Zr2V3W4Mo (Cmm2) (uniaxial strain ε = +3% along [010]) was studied in rev-vdW-DF2, where its volume per atom equals 16 Å3/atom.
Pb (I41/amd) was studied in PBEsol, where its volume per atom equals 31 Å3/atom. In experiments on Pb (Fm-3m), the volume is 30.32 Å³/atom (diffraction).